DFT results

| formula | symmetry | experimental value | theory | remark | result |
|---|---|---|---|---|---|
| InAlGaN3 | Cc | - | PBEsol | - | orientationally averaged electronic relative permittivity ε$_{r}$,∞ 6.034; orientationally averaged refractive index in the long-wavelength limit 2.456 |
| CsTlO | P$\bar{1}$, no. 2 | - | PBEsol | - | orientationally averaged electronic relative permittivity ε$_{r}$,∞ 5.256; orientationally averaged refractive index in the long-wavelength limit 2.293 |
| LaScO$_{3}$ | R$\bar{3}$c, no. 167 | LaScO3 (Pnma): refractive index = 2.15 (film, ellipsometry at 400 nm) | PBEsol | - | orientationally averaged electronic relative permittivity ε$_{r}$,∞ 5.116; orientationally averaged refractive index in the long-wavelength limit 2.262; birefringence (n$_{e}$ − n$_{o}$) -0.112 |
| YLu3O6 | Cm | - | r²SCAN | - | orientationally averaged electronic relative permittivity ε$_{r}$,∞ 4.197; orientationally averaged refractive index in the long-wavelength limit 2.049 |
| Li$_{8}$S$_{3}$O | Pm$\bar{3}$m, no. 221 | - | r²SCAN | - | orientationally averaged electronic relative permittivity ε$_{r}$,∞ 3.533 |
| SnSiGe$_{2}$O$_{8}$ | P2, no. 3 | - | PBEsol | - | orientationally averaged electronic relative permittivity ε$_{r}$,∞ 4.361; orientationally averaged refractive index in the long-wavelength limit 2.088 |
| ZnSiN$_{2}$ | P3m1, no. 156 | - | PBE | doubtful | orientationally averaged electronic relative permittivity ε$_{r}$,∞ 6.111 |
| TaNbO$_{5}$ | Cm, no. 8 | - | PBE | - | orientationally averaged electronic relative permittivity ε$_{r}$,∞ 3.975; orientationally averaged refractive index in the long-wavelength limit 1.994 |
| cubic perovskite KMgF$_{3}$ | - | electronic permittivity = 1.85 (single crystal, infrared reflectivity at room temperature), refractive index = 1.404 (at 632.8 nm) | PBE | - | orientationally averaged electronic relative permittivity ε$_{r}$,∞ 2.050; orientationally averaged refractive index in the long-wavelength limit 1.432; birefringence (n$_{e}$ − n$_{o}$) 0.000 |
| BaSr$_{3}$Te$_{4}$ | Pm$\bar{3}$m, no. 221 | - | PBEsol | - | orientationally averaged electronic relative permittivity ε$_{r}$,∞ 6.295; orientationally averaged refractive index in the long-wavelength limit 2.509; birefringence (n$_{e}$ − n$_{o}$) 0.000 |
| HfS$_{3}$ | P2$_{1}$/m, no. 11 | - | PBE+D3(BJ) | doubtful | orientationally averaged electronic relative permittivity ε$_{r}$,∞ 7.764; orientationally averaged refractive index in the long-wavelength limit 2.787 |
| HfZrO$_{4}$ | Pban, no. 50 | - | PBEsol | - | orientationally averaged electronic relative permittivity ε$_{r}$,∞ 5.367; orientationally averaged refractive index in the long-wavelength limit 2.317 |
| Al4AsP3 | P-43m | - | PBE | doubtful | orientationally averaged electronic relative permittivity ε$_{r}$,∞ 8.421; orientationally averaged refractive index in the long-wavelength limit 2.902 |
| Sc$_{3}$In$_{2}$N$_{5}$ | Immm, no. 71 | - | PBE | doubtful | orientationally averaged electronic relative permittivity ε$_{r}$,∞ 9.611; orientationally averaged refractive index in the long-wavelength limit 3.100 |
| CsKB$_{6}$H$_{6}$ | F$\bar{4}$3m, no. 216 | - | PBEsol | - | orientationally averaged electronic relative permittivity ε$_{r}$,∞ 2.898; orientationally averaged refractive index in the long-wavelength limit 1.702; birefringence (n$_{e}$ − n$_{o}$) 0.000 |
| ZnRh2O4 | Fd-3m | - | PBEsol | doubtful | orientationally averaged electronic relative permittivity ε$_{r}$,∞ 9.007; orientationally averaged refractive index in the long-wavelength limit 3.001 |